DFT results

Crystal & Symmetry & System & Method & Result & experiment \\
\hline
K$_{2}$CdTe$_{2}$ & Ibam & - & r2SCAN+SOC & volume 38.5 Å³/atom & - \\
magnesium scandium selenide & I$\bar{4}$2m & on the lattice of MgAl2Se4 & DFT (PBEsol) & lowest optical phonon at the zone centre (negative if imaginary) 40.28 cm⁻¹; mean electronic relative permittivity 6.670; long-wavelength refractive index (mean over directions) 2.583; birefringence (extraordinary less ordinary index) -0.044 & - \\
BaNi & P63/mmc & - & r2SCAN meta-GGA & lattice constant a 5.158 Å; lattice constant c 4.704 Å; density 6.006 g/cm³; mean distance to the nearest neighbour 2.777 Å & - \\
silicon & Cmcm & - & HSE06 hybrid DFT & volume 14.9 Å³/atom & Si (Fd-3m): volume = 20.02 Å³/atom (diffraction) \\